Compound, Space group, System, Theory, Remark, Result, experiment
Sr5MgIn4, P4/mmm, "(110) surface, 8.6 Å film", SCAN+rVV10, doubtful: it includes the strain energy of another functional's geometry, γ_surf 0.7 J/m^2, -
Ag-Al compound Ag5Al, "P-62m, hexagonal", "(10-10) surface plane, 17.1-Å-thick slab", r2SCAN, -, work function 4.1 eV, -
TiSn3NbS10, P3m1, "neutral S vacancy (site 7 of 10), 45-atom cell", HSE06+D3(BJ), -, density of states within about 0.4 eV of the Fermi energy 0.141 states/eV per atom, -
indium chromium sulfide InCrS3, -, "Sb incorporated on the S sublattice (Sb_S) (next to 1 Cr and 2 In) in a sheet, 1 out of 12", HSE06, doubtful, work function 5.9 eV, -
CdGaSbTe, "R3m, rhombohedral", -, r2SCAN, doubtful: the gap is so narrow that the bands may be inverted, hole conductivity effective mass (directional harmonic mean) 0.055 m_0, -
AuAlS2, C2/c, "(001) surface, 11.7 Å film", HSE12s, -, electron affinity 3.7 eV, -
tin aluminum oxide SnAl4O7, "Pmn21, orthorhombic", "Au incorporated on the Sn sublattice (Au_Sn), 1 out of 4", PBEsol, -, total spin magnetic moment of the cell 1 μB; largest on-site spin moment 0.351 μB, -
MnPt14Pd, P4/mmm, "neutral Mn-on-Pt antisite (site 3 of 5), 32-atom cell", r2SCAN, -, density of states within about 0.4 eV of the Fermi energy 1.199 states/eV per atom; degree of spin polarisation around E_F 6.47 %; total spin magnetic moment of the cell 14.86 μB; largest on-site spin moment 4.186 μB, -
BaTeO4(001) surface, "P21/c, monoclinic", 13.5-Å-thick slab, sX-LDA, -, computed E_gap 4.1 eV, -
PrAsO4, I41/a, "(001) surface, 5.7 Å film", PBEsol+U, -, largest on-site spin moment 1.914 μB, -
ordered Hf0.5Ti0.5VO4, -, "slab cut parallel to the (100) plane, ~10 Å thick, indexed on the ordered crystal's axes, outermost O replaced by S", HISS, -, computed E_gap 0.0 eV, -
HgTeO3, "P-1, triclinic", -, DD-RSH-CAM, -, computed largest energy gap near the Fermi level 4.709 eV; computed highest occupied to lowest unoccupied eigenvalue gap 4.709 eV, -
magnesium manganese oxide Mg3MnO4, "I4/mmm, tetragonal", "(100) surface plane, 6.4-Å-thick slab", HSE06, not the ground state, ionization potential (IP) 3.5 eV, -
BaSrSn3O8, Cm, -, N12, -, cell volume per atom 15 Å3/atom, -
Pb3SnS3Se, "R3m, rhombohedral", "neutral Pb on the Se site (Pb_Se), 32-atom host supercell", PBEsol, "doubtful: the moment doesn't fit the electron count, so bands are partly filled on this k-mesh", total spin magnetic moment of the cell 1.099 μB; largest on-site spin moment 0.233 μB, -
Ti-Nb-Mo-Al compound TiNbMoAl5, "P4/mmm, tetragonal", "neutral Al on the Mo site (Al_Mo), 32-atom host supercell, chemical potentials taken from the elemental phases", PBEsol, -, defect formation energy -0.9 eV, -
barium copper selenide BaCu4Se3, "Cmcm, orthorhombic", "neutral Se monovacancy (V_Se) (3-fold site), 32-atom host supercell, chemical potentials taken from the elemental phases", optB88-vdW, doubtful: it includes the strain energy of another functional's geometry, defect formation energy 2.1 eV, -
Nb2WSe2Te4, P3m1, "neutral W-on-Te antisite (site 4 of 4), 36-atom cell", vdW-DF-cx, -, density of states within about 0.4 eV of the Fermi energy 0.509 states/eV per atom, -
YSc3Cu4, P4/mmm, "neutral Sc vacancy (site 2 of 3), 32-atom cell, from the pure elements", r²SCAN+SOC, -, defect formation energy 1.9 eV, -
rubidium chromium chloride Rb2CrCl4, "I4/mmm, tetragonal", -, PBEsol, -, density of states within about 0.2 eV of the Fermi energy 0.126 states/eV per atom; degree of spin polarisation around E_F 100 %; largest on-site spin moment 3.530 μB, "ordered moment = 3.8 μB (K2NiF4 type, for Cr, 4.3 K, neutron scattering)"
barium molybdenum fluoride BaMoF6, "R-3, rhombohedral", -, PBEsol, without LO-TO splitting, highest Γ-point phonon frequency 621 cm-1, -
Sc10Ge3As3, "P-62m, hexagonal", "neutral Sc monovacancy (V_Sc) (next to 3 As, 2 Ge and 10 Sc), 32-atom host supercell", r2SCAN, -, density of states within about 0.4 eV of the Fermi energy 0.677 states/eV per atom, -
AlB2-type MgB2, P6/mmm, "(10-11) surface, 10.6 Å film", HSEsol, doubtful: it includes the strain energy of another functional's geometry, γ_surf 2.0 J/m^2, -
scheelite-type SrCrO4, -, -, MACE-MPA-0 (machine-learned potential), without LO-TO splitting, highest Γ-point phonon frequency 908 cm-1, "SrCrO4 (P21/c): highest zone-centre phonon = 970 cm⁻¹ (single crystal, Raman spectroscopy)"